Compound	Space group	System	expt.	Method	Remark	Result
Pb$_2$ZrTiO$_6$	P4mm, tetragonal	+2.4% isotropic strain within the (001) plane	-	DFT (PBEsol)	-	cell length a 4.085 angstrom; lattice constant c 8.174 angstrom; D$_{calc}$ 7.908 g/cm³; average distance from each atom to its closest neighbor 2.083 angstrom; shortest Ti nearest-neighbour distance 1.777 angstrom; maximum distance from Ti to its first-shell neighbors 1.777 angstrom
La3Sc2N5	C2/m	+1% biaxial strain in the (001) plane	-	MACE-MPA-0+D3(BJ) (machine-learned potential)	-	atomic volume 15 A^3/atom
PbSnTe$_2$	Pmma, orthorhombic	+1% isotropic strain within the (001) plane	-	DFT (PBE)	doubtful	DOS near E$_F$ (about ±0.2 eV) 0.087 states/eV per atom
PdFe	P-6m2, hexagonal	at the lattice parameters of CoFe	unstrained Fe0.5Pd0.5 (alloy, Fm-3m): saturation moment per atom 1.604 μB	revPBE	-	total magnetic moment per atom 1.2 μ_B/atom